First-principles data

Compound, Space group, Case, Method, Remark, Result, measured
cesium copper selenide (CsCu4Se3), #123, (001) facet, r2SCAN, -, electron work function 1.36 eV, -
Cu3Ag, P4/nmm, -, BEEF-vdW, -, ΔHf 0.05 eV per atom, -
1T-HfS2, -, -, r2SCAN+D4, -, average volume per atom 22.8 Å³/atom, -
AgMg2InS4, Cm, -, r2SCAN, -, ΔHf -1.09 eV per atom, -
Y8C3O2, #12, (100) facet, LDA, -, electron work function 3.72 eV, -
scandium vanadium germanide (ScVGe), #139, (001) facet, r2SCAN, "on (001), next to Sc", final-state energy for H2 dissociation onto adjacent sites (r2SCAN) 0.32 eV, -
Na4ThMo4O16, I41/a, -, r2SCAN, -, modulus of rigidity (G) 20 GPa; Young's modulus of elasticity 52 GPa, -
MgSn(BO3)2, R-3, -, "an optimally tuned hybrid (PBE-based, with a spin-orbit correction)", -, calculated optimally tuned hybrid-functional separation between the lowest direct gap and the fundamental gap 0.08 eV, -
silver mercury indium sulfide (AgHg2InS4), #121, -, G0W0 with spin-orbit coupling, -, calculated VBM–CBM gap 0.65 eV, -
yttrium telluride (Y3Te4), #55, -, r2SCAN+rVV10, -, net magnetic moment μ 0.00 Bohr magnetons per atom, -
SrTa2O3(PO4)2, R-3m, -, HSE06, -, calculated Eg (direct) 4.22 eV; calculated Eg^SOC 4.15 eV, -
monoclinic wolframite ScNbO4, -, -, DD-RSH-CAM with spin-orbit coupling, -, calculated VBM–CBM gap 6.16 eV, "band gap 4.8 eV (monoclinic wolframite-type, powder, UV-vis diffuse reflectance)"
Zr2Co2In intermetallic, #127, (201) facet, r2SCAN, -, DFT-r2SCAN adsorption energy of atomic hydrogen -0.96 eV; DFT-r2SCAN adsorption energy of atomic nitrogen -1.69 eV; r2SCAN adsorption energy of H relative to that of N 0.735 eV, -
Rb4OI2, #139, (110) facet, r2SCAN, -, surface formation energy 0.18 J/m^2, -
monoclinic ZrO2, P21/c, neutral O vacancy, r2SCAN, -, total magnetic moment difference (cell with one vacancy minus perfect cell) 0.00 μB, -
Zr4PtAl, I422, (100) surface, r2SCAN, -, electron work function 3.27 eV, -
HfNb3C4, Cmmm, "neutral C vacancy, C-rich", r2SCAN, -, formation enthalpy 0.30 eV, -
ZnAl3, Pm-3m, (211) surface, r2SCAN, -, surface formation energy 0.96 J/m^2, -
WNi2 intermetallic, #71, -, r2SCAN, -, mean energy for a set of vacant lattice sites 2.21 eV, -
niobium sulfide (Nb3S2), #139, -, rev-vdW-DF2, -, ΔHf -0.81 eV per atom, -
delta-AuSn, P63/mmc, (10-10) surface, RPBE, -, electron work function 4.02 eV, -
CaPb15Te16, Im-3m, (310) surface, r2SCAN, -, surface formation energy 0.26 J/m^2, -
SrZnOSe, #186, (10-10) facet, r2SCAN, -, surface formation energy 0.53 J/m^2, -
Rb2Ba6Sb5HO, #140, (001) facet, r2SCAN+rVV10, -, surface formation energy 0.47 J/m^2, -